First-principles data

With PBE, we obtain for AlBN2 in R3m ((0001)-plane biaxial strain: -1%) a calculated band gap of 3.10 eV.
With PBE, we obtain for InScY6N8 in P2/m ((001)-plane biaxial strain: -0.5%) a unit-cell edge length a of 5.917 Å, a b-axis lattice constant of 3.407 Å, a lattice parameter c of 11.29 Å, a density of 5.962 g/cm3, an average nearest-neighbor distance of 2.390 Å and a shortest N–X distance (X in the first shell) of 2.333 Å.
With r²SCAN, we obtain for Sc2TaNbO8 in P2 a cell volume per atom of 11.7 Å3/atom.
Calculations on MgO in P4_2/mnm with HSE06 yield a calculated band gap of 5.25 eV. Measurements on MgO (Fm-3m) find a band gap of 7.8 eV (direct).
Calculations on an atomically thin sheet of GeSSe with LDA (VWN) yield a density of states within about 0.2 eV of the Fermi energy of 0.185 states/eV per atom.
Calculations on laffittite (HgAgAsS3) ((001)-plane biaxial strain: -1.5%) with PET-MAD-S 1.6 (machine-learned potential) yield a cell volume per atom of 22.5 Å3/atom. As measured, unstrained HgAgAsS3 (Cc) has a volume of 21.86 Å³/atom (diffraction).
With HSE06@PBE, we obtain for GaInAl2O6 in R3 (at a pressure of 6 GPa) a calculated band gap of 5.14 eV.
Calculations on Ga2SeS in R3m (at a pressure of 1.5 GPa) with HSE06@PBE yield a calculated Eg^dir of 1.875 eV.
Calculations on Mn3AgF10 in Fddd with PBE+U yield a cell volume per atom of 14.6 Å3/atom.
Calculations on Ga4CrLa in Pmma with PBE yield a magnetic moment per atom of 0.39 μB/atom.
With HSE06@PBE, we obtain for MgKF3 fluoroperovskite ((110)-plane biaxial strain: +0.5%) a calculated band gap of 9.14 eV.
Calculations on Li2ClI in R-3m (-2.4% biaxial strain in the (10-10) plane) with PET-MAD-S 1.6 (machine-learned potential) yield an E(ε) − E(0) of 3.798 meV per atom and an average in-plane stress (σxx + σyy)/2 (tensile > 0) of -1.155 GPa.
Calculations on Ti2ZrN3 in I4/mmm ((001)-plane biaxial strain: -2%) with r²SCAN yield a calculated band gap of 0.00 eV.
With PBE, we obtain for Co21Nb2B6 in Fm-3m an E_form of -0.27 eV/atom.
Calculations on V3Al3N8 in P-6 with PBEsol yield a calculated band gap of 0.00 eV.
Calculations on Fe2Co2PdNi3 in Pmm2 (+3% biaxial strain in the (001) plane, other dimensions held) with PBEsol yield a density of states within about 0.2 eV of the Fermi energy of 0.792 states/eV per atom, a spin polarization around the Fermi energy of -59.87 %, a largest on-site spin moment of 2.979 μB and an average in-plane stress (σxx + σyy)/2 (tensile > 0) of 12.23 GPa.